Calculated properties

When rhombohedral Bi2GeTe4 (R-3m, No. 166) is calculated with rev-vdW-DF2, the volume is 32.5 Å³/atom. Measurements on it find a volume of 29.61 Å³/atom (diffraction).
We ran PBE0@PBE on a neutral N interstitial in GeSi5N8 (Pm) (28-atom cell) (remark: doubtful) and found that its calculated widest gap near the Fermi level is 2.926 eV.
When the (11-20) surface of GeS (R3m) (15.0 Å film) is calculated with GGA-PBE (remark: doubtful: the cells may differ in a second way, such as a distortion that only some of them made, so their differences needn't come from the stated change), the surface energy is 0.27 J/m2.
When a monoclinic Al6AuLa2Pt(010) slab (Cm, No. 8) (d_slab = 4.3 Å) is calculated with GGA-PBEsol, the work function is 4.04 eV.
We ran GGA-PBEsol on a hexagonal BaBiLi(11-20) slab (P-6m2, No. 187) (d_slab = 9.7 Å) and found that its surface energy is 0.63 J/m2.
We ran HSE06@PBE on an ultrathin sheet of orthorhombic GeS2Sn (Pmc21, No. 26) (3L) (remark: doubtful) and found that its ionization potential is 4.27 eV.
When an orthorhombic RuSeTe(100) slab (Pmn21, No. 31) (d_slab = 9.8 Å) is calculated with GGA-PBE, the electron affinity is 4.85 eV.
We ran HSE on 2H-molybdenum(IV) sulfide and found that its calculated widest gap near the Fermi level is 1.341 eV and its calculated gap between filled and empty levels is 1.341 eV.
We ran PET-OMat-S (machine-learned potential) on In3Al3P3Sb2As (Pmm2) and found that its formation energy is -0.27 eV/atom.
When a rhombohedral CdHgS5Zn3(11-20) slab (R3m, No. 160) (d_slab = 3.9 Å) is calculated with GGA-PBEsol, the calculated band gap is 2.29 eV.
We ran GGA-PBE on a thin film exposing the (110) face of Ge2NiTi (slab thickness of about 10 Å, indexed in the ordered cell, Ni atoms nearest the surface replaced with Co) and found that its mean distance to the nearest neighbour is 2.436 Å, its height between the outermost atoms is 8.031 Å and its distance from a replaced site to the nearest atom of the rest of the film is 2.264 Å.
We ran PET-MAD-S 1.6+D3(BJ) (machine-learned potential) on trigonal Al4As6GaIn (P3m1, No. 156) and found that its formation energy is -0.51 eV/atom.